formula & symmetry & case & functional & remark & result & experiment \\
\hline
In3AuCo2Ni4 & Pm & +0.75% (001) biaxial strain & PBEsol & - & a-axis length 5.168 Å; lattice parameter b 4.050 Å; length of lattice vector c 7.248 Å; density 9.806 g cm⁻³; average nearest-neighbor distance 2.453 Å; shortest Co–X distance (X in the first shell) 2.330 Å & - \\
SnGe2SiSe8 & P-4 & - & PBEsol & - & a-axis length 5.822 Å; length of lattice vector c 9.735 Å; density 4.649 g cm⁻³; average nearest-neighbor distance 2.353 Å & - \\
Sr5Mn5O13 & P4/m & - & r²SCAN & not the ground state & a-axis length 8.623 Å; length of lattice vector c 3.812 Å; density 5.394 g cm⁻³; average nearest-neighbor distance 2.061 Å & a = 8.615, c = 3.81 Å (293 K, diffraction) \\
Nb12O29 & C2/m & +0.8% (100) biaxial strain & r²SCAN & - & a-axis length 20.75 Å; lattice parameter b 3.847 Å; length of lattice vector c 15.89 Å; density 4.515 g cm⁻³; average nearest-neighbor distance 1.870 Å; shortest O–X distance (X in the first shell) 1.754 Å & Nb12O29 (C2/m): a = 20.717 Å (diffraction, on the paper's own axes) \\
YPt2B2C & I4/mmm & -1% uniaxial strain along [001] & r²SCAN & - & a-axis length 3.787 Å; length of lattice vector c 10.70 Å; density 11.10 g cm⁻³; average nearest-neighbor distance 1.928 Å; shortest C–X distance (X in the first shell) 1.466 Å; maximum distance from C to its first-shell neighbors 1.466 Å & unstrained YPt2B2C (I4/mmm): a = 3.79, c = 10.71 Å \\
Ti3Al7 & C2/m & -1.2% biaxial strain in the (001) plane & r²SCAN & - & a-axis length 14.31 Å; lattice parameter b 3.848 Å; length of lattice vector c 5.661 Å; density 3.591 g cm⁻³; average nearest-neighbor distance 2.706 Å; shortest Ti–X distance (X in the first shell) 2.695 Å & - \\
NaSeO2F & P21/m & - & HSE06 & - & a-axis length 3.756 Å; lattice parameter b 5.840 Å; length of lattice vector c 7.089 Å; density 3.272 g cm⁻³; average nearest-neighbor distance 1.836 Å; ∠(a, c) of the conventional cell 93.21 deg & - \\
Rh2TaMg & Fm-3m & - & r²SCAN & - & a-axis length 6.250 Å; density 11.18 g cm⁻³; average nearest-neighbor distance 2.707 Å & - \\
La3Au2Sn4 & C2/m & - & r²SCAN & - & a-axis length 12.10 Å; lattice parameter b 4.704 Å; length of lattice vector c 9.146 Å; density 8.412 g cm⁻³; average nearest-neighbor distance 2.863 Å; ∠(a, c) of the conventional cell 103.0 deg & - \\
ordered SnS1.5Te0.5 & P3m1 & +3% uniaxial strain parallel to [1-100] & rev-vdW-DF2 & - & a-axis length 3.841 Å; length of lattice vector c 12.20 Å; density 5.023 g cm⁻³; average nearest-neighbor distance 2.666 Å; shortest Te–X distance (X in the first shell) 2.937 Å; maximum distance from Te to its first-shell neighbors 2.960 Å & - \\
ordered Mo0.5W0.5Pt2Si3 & Pm & -3% (001) biaxial strain & r²SCAN & - & a-axis length 5.335 Å; lattice parameter b 3.394 Å; length of lattice vector c 9.422 Å; density 11.96 g cm⁻³; average nearest-neighbor distance 2.417 Å; shortest Mo–X distance (X in the first shell) 2.479 Å & - \\
HfY3N4 & Cmmm & - & r²SCAN & - & a-axis length 6.785 Å; lattice parameter b 9.558 Å; length of lattice vector c 3.370 Å; density 7.617 g cm⁻³; average nearest-neighbor distance 2.341 Å & - \\
Ga4N2AsSb & P-4m2 & - & r²SCAN & - & a-axis length 3.641 Å; length of lattice vector c 10.67 Å; density 5.914 g cm⁻³; average nearest-neighbor distance 2.168 Å & - \\
TaSrO3 & I4/mcm & - & r²SCAN & - & a-axis length 5.698 Å; length of lattice vector c 8.091 Å; density 8.005 g cm⁻³; average nearest-neighbor distance 2.166 Å; shortest O–X distance (X in the first shell) 2.021 Å; maximum distance from O to its first-shell neighbors 2.023 Å & - \\
Mg2PbCl6 & P-31m & +3% biaxial strain in the (0001) plane & HSE06 & - & a-axis length 6.691 Å; length of lattice vector c 6.038 Å; density 3.323 g cm⁻³; average nearest-neighbor distance 2.580 Å; shortest Mg–X distance (X in the first shell) 2.534 Å; maximum distance from Mg to its first-shell neighbors 2.534 Å & - \\
4H-NbSe2 & - & - & r2SCAN+D3(BJ) & - & a-axis length 3.460 Å; length of lattice vector c 25.31 Å; density 6.351 g cm⁻³; average nearest-neighbor distance 2.596 Å & a = 3.44, c = 25.24 Å (4Ha), density 6.28 g/cm³ (layered hexagonal) \\
MnSc3Mg2S8 & R-3m & - & PBEsol & - & a-axis length 7.429 Å; length of lattice vector c 18.03 Å; density 2.861 g cm⁻³; average nearest-neighbor distance 2.453 Å; shortest Sc–X distance (X in the first shell) 2.541 Å; maximum distance from Sc to its first-shell neighbors 2.562 Å & - \\
ordered Ti2IrSi1.5Ge0.5 & Amm2 & - & r²SCAN & - & a-axis length 3.920 Å; lattice parameter b 8.728 Å; length of lattice vector c 8.660 Å; density 8.214 g cm⁻³; average nearest-neighbor distance 2.461 Å & - \\
Sn2CuO3 & P4mm & +0.75% uniaxial strain parallel to [110] & r2SCAN+D3(BJ) & - & a-axis length 3.815 Å; length of lattice vector c 13.17 Å; density 6.045 g cm⁻³; average nearest-neighbor distance 2.081 Å; shortest Sn–X distance (X in the first shell) 2.201 Å; maximum distance from Sn to its first-shell neighbors 2.241 Å & - \\
Pb4SnSe5 & R-3m & +1.2% uniaxial strain parallel to [1-100] & r²SCAN & - & a-axis length 4.383 Å; length of lattice vector c 53.00 Å; density 7.638 g cm⁻³; average nearest-neighbor distance 3.068 Å; shortest Sn–X distance (X in the first shell) 3.029 Å; maximum distance from Sn to its first-shell neighbors 3.041 Å & - \\
PtMn5 & Cmmm & - & PBEsol & - & a-axis length 3.616 Å; lattice parameter b 10.76 Å; length of lattice vector c 3.603 Å; density 11.13 g cm⁻³; average nearest-neighbor distance 2.487 Å; shortest Pt–X distance (X in the first shell) 2.552 Å & - \\
SnGeSi3 & C2/m & - & r²SCAN & - & a-axis length 13.29 Å; lattice parameter b 4.035 Å; length of lattice vector c 9.878 Å; density 3.952 g cm⁻³; average nearest-neighbor distance 2.405 Å; ∠(a, c) of the conventional cell 119.0 deg & - \\
Cu2SrO3 & Cmmm & - & r²SCAN & - & a-axis length 3.932 Å; lattice parameter b 11.50 Å; length of lattice vector c 3.516 Å; density 5.486 g cm⁻³; average nearest-neighbor distance 2.019 Å; shortest O–X distance (X in the first shell) 1.895 Å & a = 3.931, b = 11.563, c = 3.493 Å (powder, diffraction, on the paper's own axes) \\
Sn3Gd & P4/mmm & -1.5% uniaxial strain parallel to [110] & PBEsol & - & a-axis length 4.613 Å; length of lattice vector c 4.693 Å; density 8.538 g cm⁻³; average nearest-neighbor distance 3.238 Å; shortest Gd–X distance (X in the first shell) 3.238 Å; maximum distance from Gd to its first-shell neighbors 3.290 Å & - \\